Zr3Cu4Ge2 (space group P-62m) / PBEsol / cell volume per atom 16 Å³ per atom
RbFeZr2O6 (space group Amm2) / HSE06 (remark: not the ground state) / calculated band gap 2.9 eV
AlB2-type LuB2, -0.5% isotropic strain within the (0001) plane / r2SCAN / lattice parameter a 3.220 Å / c lattice constant 3.707 Å / ρ 9.807 g cm⁻³ / avg. NN distance rNN 2.114 Å / minimum first-shell distance around B 1.859 Å / first-shell B bond distance (max.) 1.859 Å [experimental value: unstrained LuB2 (P6/mmm): density = 9.656 g/cm³ (X-ray density); unstrained LuB2 (hexagonal, P6/mmm): a = 3.246, c = 3.704 Å]
RbAuBr4 (space group P2_1/c, no. 14) / WC / calculated min. direct gap 1.542 eV
B2 LiMg (space group Pm-3m, no. 221) / LDA / compression modulus 29 GPa
PbSnSe3 (space group R3m) / rev-vdW-DF2 / near-Fermi-level density of states (DOS, window half-width ≈ 0.2 eV) 0.288 states/eV per atom
W (space group Im-3m) / PBE / near-Fermi-level density of states (DOS, window half-width ≈ 0.2 eV) 0.448 states/eV per atom / mean Fermi velocity ⟨vF⟩ 8.004 10⁵ m/s / directionally averaged bare plasma frequency 7.416 eV / direction-averaged ρλ 8.593 10⁻¹⁶ Ω m² [experimental value: plasma energy = 7 eV (infrared surface-wave interferometry); W (Im-3m): product of resistivity and mean free path = 10.1 10⁻¹⁶ Ω m² (film, by Fuchs' model, Fuchs-Sondheimer fit of resistivity against thickness)]
YAlN2 (space group C2/m, no. 12) / PBE / cell volume per atom 14 Å³ per atom
MoN (space group P6_3/mmc, no. 194), +2% isotropic strain within the (0001) plane / LDA / calculated band gap 0.0 eV [experimental value: unstrained MoN (phase not stated): band gap = 0 eV (a metal, no gap)]
CaCd2P2 (space group P-3m1, no. 164), under uniaxial strain of +1.6% in the [11-20] direction / PBEsol / average strain perpendicular to the loading direction -0.411 %
Li4SrSe2I2 (space group P4/mmm, no. 123), [001]–[100] shear strain: +1.5% / HSE06@PBE / calculated min. direct gap 3.091 eV
La2Sc2Si3 (space group P-6m2, no. 187) / PBEsol / ρ 3.817 g cm⁻³ / avg. NN distance rNN 2.677 Å / lattice parameter a 4.477 Å / c lattice constant 11.33 Å / mean first-shell distance at the Sc site 2.759 Å